Compound & Symmetry & Method & Mean atomic volume [Å3/atom] & experimental value \\
\hline
Sc$_2$InAlO$_6$ & R3 & LDA & 10.7 & - \\
Pt2Mo-type VNi2 & Immm & SevenNet-l3i5 (machine-learned potential) & 11.4 & volume 11.57 Å³/atom (diffraction) \\
CdCoSn$_2$O$_6$ & R3 & GGA-PBEsol & 12.0 & - \\
Pb4Se3S & Pm-3m & GGA-PBEsol & 29.0 & - \\
Li$_8$SeS$_3$O$_{16}$ & P1 & SevenNet-0 (machine-learned potential) & 12.7 & - \\
NaSbN2 & I-42d & PET-MAD-S 1.6 (machine-learned potential) & 15.6 & - \\
phenacite-type Ge$_3$N$_4$ & - & GGA-PBEsol & 12.4 & - \\
MgCuAl2 & Cmcm & PET-OMat-S (machine-learned potential) & 16.5 & volume 16.55 Å³/atom (diffraction) \\
double perovskite Ca$_2$ZnWO$_6$ & - & PET-OMAD-S (machine-learned potential) & 11.6 & - \\
Y$_2$ScInN$_4$ & Pmmm & GGA-PBE & 13.6 & - \\
SnO & Pmn2$_1$ & PBE+D3(BJ) & 18.6 & SnO (P4/nmm): volume 17.46 Å³/atom (diffraction) \\
Y$_4$Ni$_3$PtSb$_4$ & P$\bar{4}$3m & GGA-PBE & 22.2 & - \\
IrCoSi2 & P21 & GGA-PBEsol & 12.0 & - \\
CuNi$_5$O$_8$ & F$\bar{4}$3m & GGA-PBEsol & 9.3 & - \\
rock-salt HfC & - & GGA-PBE & 12.3 & - \\
Ca$_3$ZnF$_8$ & Pm$\bar{3}$m & revPBE & 13.5 & - \\
LiNO2 & Imm2 & PBE+D3(BJ) & 10.3 & - \\
ordered In$_{0.75}$Al$_{0.25}$Sb & Cm & GGA-PBE & 34.8 & - \\
AlZrNi$_2$In & Cmmm & LDA & 15.3 & - \\
Mg$_3$ZnTe$_2$Se$_2$ & Cmmm & PET-OMAD-S (machine-learned potential) & 22.6 & - \\
In2GaAlSb4 & I-42m & optB86b-vdW & 32.4 & - \\
HfGe2TiO8 & I-4 & MACE-MPA-0+D3(BJ) (machine-learned potential) & 10.0 & - \\
Cs2Ag4Cl4IBr & Pm & PET-OMat-S (machine-learned potential) & 35.6 & - \\
CuPt & P4/mmm & LDA & 12.9 & - \\